[LDA] InB5Al2N8 (No. 119), neutral aluminum-on-boron antisite defect (Al_{B}) (4-fold site), 32-atom cell, from the pure elements (remark: doubtful: it includes the strain energy of another functional's geometry): formation energy = -1.61 eV
[r2SCAN+D3(BJ)] ScGaYAlN4 (Pm): mean electron effective mass = 0.32 electron masses
[HSE06@PBE] Cd2ZnTe3 (No. 156): computed smallest direct gap = 1.319 eV
[r²SCAN] ordered Ta0.5Nb0.5C (No. 123), (110) face, 6.6 Å film: work function = 3.39 eV
[r²SCAN] Na3BiSe4 (I-43m), neutral Se-on-Bi antisite, 32-atom cell: mean outward shift of the defect site's first shell of neighbours = -0.156 Å, largest shift of a host atom = 0.156 Å
[optB86b-vdW] LiGaGe (No. 216): volume = 18.1 Å³ per atom [experimental value: LiGaGe (P63mc): volume 17.07 Å³/atom (diffraction)]
[PET-OMat-S (machine-learned potential)] orthorhombic platinum silicide (No. 62), (010) face, 7.3 Å film: surface energy = 1.40 J/m²
[GGA-PBE] Hf2PbSi3N8 (Pm) (remark: doubtful): hole mass (harmonic mean over directions) = 1.295 m_e
[LDA] CdCl2-type nickel(II) chloride, isolated sheet, 4 layers: computed band gap = 0.61 eV [experimental value: bulk NiCl2 (R-3m): band gap 4.7 eV]
[GGA-PBE] CaPdAuSi2 (No. 22): density of states within about 0.4 eV of the Fermi level = 0.416 states/eV per atom
[PBE+D3(BJ)] VSnSe4 (C2/m): lattice constant a = 12.91 Å, lattice constant b = 3.562 Å, lattice constant c = 6.672 Å, density = 6.027 g/cm³, mean distance to the nearest neighbour = 2.541 Å, β of the conventional cell = 119.3 °
[HSE06@PBE] indium phosphide, (110) face, 8.4 Å film: electron affinity = 3.84 eV [experimental value: electron affinity 4.38 eV (single crystal, (110) face, photoelectric threshold minus gap)]
[LDA] TiVO4 (No. 65), neutral vanadium-on-titanium antisite defect, 24-atom cell: mean outward shift of the defect site's first shell of neighbours = -0.037 Å, largest shift of a host atom = 0.051 Å
[GGA-PBEsol] ordered Ga0.5Al0.5N (No. 156), neutral nitrogen self-interstitial (N_{i}), 48-atom cell: largest shift of a host atom = 0.703 Å
[GGA-PBEsol] yttrium tantalate (No. 4): bulk modulus = 168 GPa
[LDA] Mg4CdCuO6 (No. 10): largest spin moment on one atom = 0.551 μB
[MACE-MPA-0 (machine-learned potential)] Ti3MoN2 (No. 44): bulk modulus = 178 GPa
[r²SCAN] Si5C2Ge3 (Cm), (010) surface, 7.1 Å film: ionization potential = 5.05 eV
[GGA-PBEsol] Sc5InN6 (No. 12): lattice constant a = 16.48 Å, lattice constant b = 3.188 Å, lattice constant c = 5.507 Å
[r²SCAN] Sn2Si4C5Ge (P3m1), Bi substituting for Si (site 4 of 4), 25% Bi: mean distance from the doped site to its 3 nearest neighbours = 2.255 Å, change in volume per atom = 17.94 %
[GGA-PBE] In5AlP5As (P3m1), Cd substituting for Al, 1 in 4 (remark: doubtful: it includes the strain energy of another functional's geometry): substitution energy = 1.39 eV
[GGA-PBEsol] WMoGeSi3 (Amm2), (010) surface, 6.9 Å film (remark: doubtful: it includes the strain energy of another functional's geometry): surface energy = 2.33 J/m²
[GGA-PBE] half-Heusler MgAuSn: density of states within about 0.4 eV of the Fermi level = 0.322 states/eV per atom
[TPSS] filled skutterudite LaOs4P12 (remark: doubtful): density of states within about 0.4 eV of the Fermi level = 0.233 states/eV per atom